Calculated properties

Q: What does HSE06 give for Ag2TeI4 in I4/m?
A: The calculated VBM–CBM gap is 2.5 eV.

Q: What does vdW-DF3-opt1 give for La$_2$PSe in R$\bar{3}$m, No. 166?
A: The electronic DOS in a window of about ±0.2 eV centered on the Fermi energy is 0.398 states/eV per atom and the Fermi-surface average of v$_F$ is 6.011 10⁵ m/s.

Task: estimate the r2SCAN result for YGaAl$_2$N$_4$ in P$\bar{4}$2m, No. 111.
Answer: heat of formation -1.2 eV/atom

Q: What does PBEsol give for α-stannous sulfide (at 4.5 GPa) (remark: doubtful: the gap is so narrow that the bands may be crossed or inverted)?
A: The calculated VBM–CBM gap is 0.0 eV.
In experiments on SnS (orthorhombic (GeS-type, Pnma)) at ambient pressure, the band gap is 1.16 eV (single crystal, 20 K, x-polarised optical absorption).

Task: estimate the HSE06+BSE result for BiBr$_3$ (bismuth(III) bromide) in C2/m, No. 12.
Answer: 589 nm refractive index with excitonic contributions included 2.604

Q: What does MACE-MPA-0 (machine-learned potential) give for LuAs₂O₄Cl in P4/mmm, no. 123?
A: The lowest zone-centre optic mode frequency (negative when imaginary) is -216.2 cm^-1.

Task: estimate the r2SCAN result for Li$_2$RaSiS$_4$ in I$\bar{4}$2m, No. 121.
Answer: heat of formation -1.6 eV/atom

Task: estimate the r2SCAN result for HfTaAlC in P$\bar{6}$m2, No. 187 (on the lattice of TiTaAlC).
Answer: intrinsic resistivity at 300 K 22 μΩ·cm

Q: What does GW (G0W0 from r2SCAN) give for ZnO (zinc monoxide) in F$\bar{4}$3m, No. 216?
A: The calculated VBM–CBM gap is 2.3 eV.
Experimentally, ZnO (F-43m) has a band gap of 3.27 eV (zinc blende).

Task: estimate the PET-OMAD-S (machine-learned potential) result for SrMgCu$_2$Ga$_2$ in P$\bar{3}$m1, No. 164.
Answer: lowest zone-centre optic mode frequency (negative when imaginary) 84.48 cm^-1

Q: What does r2SCAN give for As$_2$O$_3$ (arsenious oxide) in P$\bar{4}$2$_1$c, No. 114?
A: The lowest zone-centre optic mode frequency (negative when imaginary) is 10.31 cm^-1, the ε$_∞$ (isotropic average) is 3.465, the mean long-wavelength refractive index is 1.861 and the optical birefringence (extraordinary minus ordinary) is 0.260.
In the lab, As2O3 (claudetite, P21/c) shows a size of the birefringence of 0.14 (greatest minus least index). In the lab, As2O3 (isotropic, octahedral form, Fd-3m) shows a refractive index of 1.755 (at 589 nm, made by sublimation).

Q: What does SevenNet-l3i5 (machine-learned potential) give for Y$_2$Ni$_2$Sn in Immm, No. 71?
A: The volume is 20 Å³ per atom.